{"formula": "TiWCu2", "sg": "P4/mmm", "xc": "GGA-PBE", "DOS within ~0.2 eV of EF [states/eV per atom]": 1.032, "mean Fermi velocity ⟨vF⟩ [10⁵ m/s]": 3.342}
{"formula": "NbSnS4", "sg": "Cmmm", "xc": "GGA-PBEsol", "DOS within ~0.2 eV of EF [states/eV per atom]": 0.327}
{"formula": "B2 iron rhodium", "sg": "Pm-3m", "lab value": "ordered moment = 3 μB (CsCl structure, for Fe, neutron scattering)", "xc": "GGA-PBEsol", "DOS within ~0.2 eV of EF [states/eV per atom]": 1.012, "mean Fermi velocity ⟨vF⟩ [10⁵ m/s]": 3.090, "spin polarisation in the vicinity of the Fermi level [%]": -73.54, "maximum site-projected spin moment [Bohr magnetons]": 3.134}
{"formula": "FeSbTe4", "sg": "P2/m", "xc": "r²SCAN", "DOS within ~0.2 eV of EF [states/eV per atom]": 0.483}
{"formula": "NaBaNbBiO6", "sg": "F-43m", "xc": "r²SCAN", "DOS within ~0.2 eV of EF [states/eV per atom]": 0.171}
{"formula": "NiFeSe2", "sg": "P-4m2", "xc": "r²SCAN", "remark": "not the ground state", "DOS within ~0.2 eV of EF [states/eV per atom]": 0.833, "mean Fermi velocity ⟨vF⟩ [10⁵ m/s]": 2.837, "spin polarisation in the vicinity of the Fermi level [%]": -4.19, "maximum site-projected spin moment [Bohr magnetons]": 2.948}
{"formula": "MnFeCo3Ni3", "sg": "P4mm", "xc": "GGA-PBEsol", "DOS within ~0.2 eV of EF [states/eV per atom]": 1.212, "spin polarisation in the vicinity of the Fermi level [%]": -2.70, "maximum site-projected spin moment [Bohr magnetons]": 2.641}
{"formula": "NbTi3C2Si2", "sg": "Pmm2", "case": "+1% biaxial strain in the (010) plane", "xc": "GGA-PBEsol", "DOS within ~0.2 eV of EF [states/eV per atom]": 0.686, "strain energy [meV atom⁻¹]": 2.670, "avg. in-plane stress (+ = tension) [GPa]": 3.164}
{"formula": "aluminum antimonide", "sg": "P4/mmm", "xc": "GGA-PBEsol", "DOS within ~0.2 eV of EF [states/eV per atom]": 0.530, "mean Fermi velocity ⟨vF⟩ [10⁵ m/s]": 12.95}
{"formula": "Ba2HgCuO4", "sg": "P4/mmm", "xc": "optB88-vdW", "DOS within ~0.2 eV of EF [states/eV per atom]": 0.088}
{"formula": "Ga3Al2N3As2", "sg": "R3m", "xc": "LDA", "DOS within ~0.2 eV of EF [states/eV per atom]": 0.185}
{"formula": "MnFePd3Ni3", "sg": "Amm2", "xc": "GGA-PBEsol", "DOS within ~0.2 eV of EF [states/eV per atom]": 0.671, "spin polarisation in the vicinity of the Fermi level [%]": -44.67, "maximum site-projected spin moment [Bohr magnetons]": 3.513}
{"formula": "HfMoN2", "sg": "P-3m1", "case": "-4.5% biaxial strain in the (0001) plane, other dimensions held", "xc": "GGA-PBE", "DOS within ~0.2 eV of EF [states/eV per atom]": 0.217, "mean Fermi velocity ⟨vF⟩ [10⁵ m/s]": 4.134, "strain energy [meV atom⁻¹]": 99.48, "avg. in-plane stress (+ = tension) [GPa]": -35.72}
{"formula": "Co3Cu2", "sg": "C2/m", "case": "+1.6% biaxial strain in the (100) plane", "xc": "GGA-PBEsol", "DOS within ~0.2 eV of EF [states/eV per atom]": 1.030, "spin polarisation in the vicinity of the Fermi level [%]": -68.45, "maximum site-projected spin moment [Bohr magnetons]": 1.633, "strain energy [meV atom⁻¹]": 3.236, "avg. in-plane stress (+ = tension) [GPa]": 3.321}
{"formula": "CuVOTe", "sg": "P4/nmm", "case": "+1% biaxial strain in the (001) plane", "xc": "MS2", "DOS within ~0.2 eV of EF [states/eV per atom]": 0.284, "spin polarisation in the vicinity of the Fermi level [%]": 66.71, "maximum site-projected spin moment [Bohr magnetons]": 1.985}
{"formula": "Ta", "sg": "Fm-3m", "xc": "LDA", "DOS within ~0.2 eV of EF [states/eV per atom]": 1.257, "mean Fermi velocity ⟨vF⟩ [10⁵ m/s]": 5.528}
{"formula": "delta-tungsten mononitride", "sg": "P-6m2", "xc": "GGA-PBE", "DOS within ~0.2 eV of EF [states/eV per atom]": 0.514, "mean Fermi velocity ⟨vF⟩ [10⁵ m/s]": 7.074}
{"formula": "NbTiSiGe", "sg": "Pmmm", "xc": "GGA-PBE", "DOS within ~0.2 eV of EF [states/eV per atom]": 0.511}
{"formula": "CsCl-type RhIn", "sg": "Pm-3m", "xc": "GGA-PBE", "DOS within ~0.2 eV of EF [states/eV per atom]": 0.585, "mean Fermi velocity ⟨vF⟩ [10⁵ m/s]": 3.646}
{"formula": "MnTaSe2Te2", "sg": "P-6m2", "xc": "LDA", "remark": "not the ground state", "DOS within ~0.2 eV of EF [states/eV per atom]": 0.782, "spin polarisation in the vicinity of the Fermi level [%]": -15.56, "maximum site-projected spin moment [Bohr magnetons]": 2.775}
{"formula": "TaSnSe4", "sg": "P-6m2", "xc": "LDA", "DOS within ~0.2 eV of EF [states/eV per atom]": 0.535}
{"formula": "hexagonal close-packed lanthanum", "case": "+2.4% uniaxial strain along [11-20], other dimensions held", "xc": "GGA-PBEsol", "DOS within ~0.2 eV of EF [states/eV per atom]": 1.868, "mean Fermi velocity ⟨vF⟩ [10⁵ m/s]": 3.492, "strain energy [meV atom⁻¹]": 2.547, "σ_uniaxial (tensile > 0) [GPa]": 1.012}
{"formula": "SrAg4Bi2", "sg": "R-3m", "xc": "GGA-PBE", "DOS within ~0.2 eV of EF [states/eV per atom]": 0.169}
{"formula": "RuNi3Ge2Si2", "sg": "Pm", "xc": "MS2", "DOS within ~0.2 eV of EF [states/eV per atom]": 0.226}